Calculated properties

* ZnAlNOF6 (C2/m), (001) surface: r2SCAN VBM depth below vacuum 7.6 eV
* rhombohedral ScRh(BO3)2 (10-14) (R-3, rhombohedral): r2SCAN VBM depth below vacuum 6.1 eV
* hexagonal Si2Te3 (silicon telluride) (P6122, hexagonal), (10-10) surface plane: r2SCAN VBM depth below vacuum 5.4 eV
* monoclinic Tl2TiTa2WO11 (10-1) (C2/c, monoclinic): r2SCAN VBM depth below vacuum 5.9 eV
* orthorhombic SiC (silicon carbide) (Pnma, orthorhombic), (100) surface plane: r2SCAN VBM depth below vacuum 5.0 eV; vs experiment: SiC (phase not stated): ionisation energy = 6.46 eV (p-type; sum of electron affinity and band gap)
* tetragonal Cu2Zn2SiS2Cl2 (100) (I-4m2, tetragonal): r2SCAN VBM depth below vacuum 5.3 eV
* Be4Si3P2Se3 (P-4m2), (116) surface: r2SCAN VBM depth below vacuum 5.7 eV
* monoclinic Be2PO3N (001) (P21/m, monoclinic): r2SCAN VBM depth below vacuum 6.9 eV
* tetragonal KTaN2 (101) (I-42d, tetragonal): r2SCAN VBM depth below vacuum 3.3 eV
* tetragonal AlAsO4 (aluminum arsenate) (I41md, tetragonal), (100) surface plane: r2SCAN VBM depth below vacuum 8.1 eV
* trigonal Hf2TeO6 (0001) (P-31m, trigonal): r2SCAN+rVV10 VBM depth below vacuum 7.7 eV
* monoclinic CaAlTiN3 (001) (P21, monoclinic): r2SCAN VBM depth below vacuum 4.1 eV
* NaIrSe2 (Fd-3m), (100) surface: r2SCAN+rVV10 VBM depth below vacuum 4.5 eV
* orthorhombic KTlTe (001) (Pnma, orthorhombic): r2SCAN+rVV10 VBM depth below vacuum 4.1 eV
* orthorhombic ZnGeAs2 (zinc germanium arsenide) (Pbam, orthorhombic), (100) surface plane: r2SCAN+rVV10 VBM depth below vacuum 4.8 eV
* orthorhombic La2SnS5 (010) (Pbam, orthorhombic): r2SCAN VBM depth below vacuum 5.9 eV
* MnSnO3 (Pnma), (102) surface: r2SCAN+U VBM depth below vacuum 5.1 eV
* cubic MnTe (manganese telluride) (F-43m, cubic), (110) surface plane: r2SCAN+rVV10 VBM depth below vacuum 5.8 eV; vs experiment: MnTe (P63mc): ionisation energy = 5 eV (film, UPS work function plus XPS valence-band maximum)
* AgCu2PSe4 (I-42m), (001) surface: r2SCAN VBM depth below vacuum 5.0 eV
* orthorhombic Cs2TiTe3 (201) (Cmcm, orthorhombic): r2SCAN+rVV10 VBM depth below vacuum 4.3 eV
* monoclinic Pb2NiTeO6 (001) (C2/m, monoclinic): r2SCAN VBM depth below vacuum 5.3 eV
* tetragonal CuHg2GaTe4 (001) (P-42m, tetragonal): r2SCAN+rVV10 VBM depth below vacuum 4.9 eV
* rhombohedral BeAlAsTe (11-20) (R3m, rhombohedral): r2SCAN VBM depth below vacuum 5.5 eV
* orthorhombic MnTiGeO5 (101) (Pnnm, orthorhombic): r2SCAN+U VBM depth below vacuum 4.8 eV
* orthorhombic Sr3As4 (010) (Fdd2, orthorhombic): r2SCAN+rVV10 VBM depth below vacuum 3.5 eV
* orthorhombic Cs4GaAlBi4 (011) (Pnma, orthorhombic): r2SCAN VBM depth below vacuum 2.8 eV
* orthorhombic VReS4 (001) (Pnma, orthorhombic): r2SCAN+rVV10 VBM depth below vacuum 5.7 eV
* GaSiPN4 (R-3), (11-20) surface: r2SCAN VBM depth below vacuum 5.5 eV
* tetragonal Li2CuSb (101) (P4/nmm, tetragonal): r2SCAN VBM depth below vacuum 2.5 eV
* cubic Zn3WN4 (110) (P-43m, cubic): r2SCAN VBM depth below vacuum 5.6 eV
* tetragonal TlAg4In3S8 (001) (P-4m2, tetragonal): r2SCAN+rVV10 VBM depth below vacuum 5.6 eV
* orthorhombic HoCrO3 (holmium chromite) (Pnma, orthorhombic), (121) surface plane: r2SCAN+U (remark: 4f levels left out) VBM depth below vacuum 5.4 eV